First-principles data

formula  space group  case  theory  remark  ω_max(Γ) [1/cm]  experiment
intermetallic V3NbCo2  P4/mmm  -  DFT-r2SCAN  doubtful; without LO-TO splitting  303  -
thallium bismuth antimonide Tl4Bi3Sb  I4/mmm  -  DFT-r2SCAN  without LO-TO splitting  76  -
lanthanum copper cadmium arsenide LaCuCdAs2  P3m1  -  DFT-PBEsol  without LO-TO splitting  198  -
Mg2ScPd3  P4/mmm  -  PET-OMat-S (machine-learned potential)  without LO-TO splitting  289  -
HgCdSTe  R3m  +2% biaxial strain in the (0001) plane  Stillinger-Weber (force field)  without LO-TO splitting  317  -
intermetallic Y2TaNbPb2  P-4m2  -  PET-MAD-S 1.6 (machine-learned potential)  without LO-TO splitting  187  -
CFN  Pmmn  at 1.5 GPa  PBEsol+D3(BJ)  without LO-TO splitting  2283  -
C16H6F4N2O2  P21/c  at 6 GPa  r2SCAN+D3(BJ)  without LO-TO splitting  3411  -
intermetallic Co2AuSn  P4/mmm  -  DFT-r2SCAN  doubtful: it relaxed to a cell whose proportions differ from the given one's by over 8%; without LO-TO splitting  218  -
Mg5CdS2Se4  P1  -  PET-MAD-S 1.6 (machine-learned potential)  without LO-TO splitting  337  -
TiMo2AlC2 MAX phase  -  -  DFT-HSE06  without LO-TO splitting  759  highest zone-centre phonon = 704.2 cm⁻¹ (powder, Raman)
silver aluminum sulfide AgAl2S4  P-42m  -  DFT (LDA)  without LO-TO splitting  461  -
CdHgSSe  P3m1  -  DFT-r2SCAN  without LO-TO splitting  256  -
lutetium copper arsenide LuCu2As2  P-3m1  -  MACE-MPA-0 (machine-learned potential)  without LO-TO splitting  196  -
indium zirconium tin nitride InZr4SnN4  Cm  -  PET-OMAD-S (machine-learned potential)  without LO-TO splitting  678  -
C2H6O6  P21/c  at 1.5 GPa  HSE06+D3  without LO-TO splitting  3185  C2H6O6 (P21/c) at ambient pressure: highest zone-centre phonon = 3498 cm⁻¹ (295 K, polarized infrared reflectance)